- Ge2SiC (Pmm2, No. 25): PBEsol density of states within about 0.4 eV of the Fermi level 0.240 states/eV per atom
- HfZr3C4 (I4/mmm, No. 139): PBE density of states within about 0.4 eV of the Fermi level 0.156 states/eV per atom
- Al4N2SbP (Pm, No. 6), neutral antisite phosphorus on the antimony sublattice, cell size N_atoms = 32: PBE+D3 density of states within about 0.4 eV of the Fermi level 0.115 states/eV per atom
- TiNbAl6 (P4/mmm, No. 123), substitutional cadmium on the aluminum site (next to 8 Al and 4 Nb), site fraction 1/24: PBEsol density of states within about 0.4 eV of the Fermi level 0.371 states/eV per atom
- HfAl (P-6m2, No. 187): WC density of states within about 0.4 eV of the Fermi level 0.933 states/eV per atom
- Cu2Sb-type MnAlGe: rSCAN density of states within about 0.4 eV of the Fermi level 0.349 states/eV per atom, spin polarisation near the Fermi level 23.54 %, largest spin moment on one atom 2.279 μB; vs experimental value: ordered moment = 1.4 μB (powder, for Mn, neutron diffraction)
- Hf4CN3 (Cmmm, No. 65), substitutional boron on the nitrogen site (site 1 of 2), x_B = 16.7%: r2SCAN density of states within about 0.4 eV of the Fermi level 0.214 states/eV per atom
- RhCuAl4 (I422, No. 97), substitutional manganese on the rhodium site, site fraction 1/4: RPBE density of states within about 0.4 eV of the Fermi level 0.451 states/eV per atom, spin polarisation near the Fermi level -4.23 %, net spin moment of the cell 2.246 μB, largest spin moment on one atom 2.207 μB